1. Ru in Fm-3m: r2SCAN elastic constant C44 254.6 GPa, Poisson's ratio (Hill average) 0.258, longitudinal speed of sound in a polycrystal 6.910 km/s, transverse speed of sound in a polycrystal 3.945 km/s, elastic Debye temperature 546.5 K [observed: Ru (A3, P63/mmc): Debye temperature 580 K; Ru (P63/mmc): transverse speed of sound 3.93 km/s (single crystal, 295 K); Ru (hcp, P63/mmc): Poisson's ratio 0.251, longitudinal speed of sound 6.534 km/s]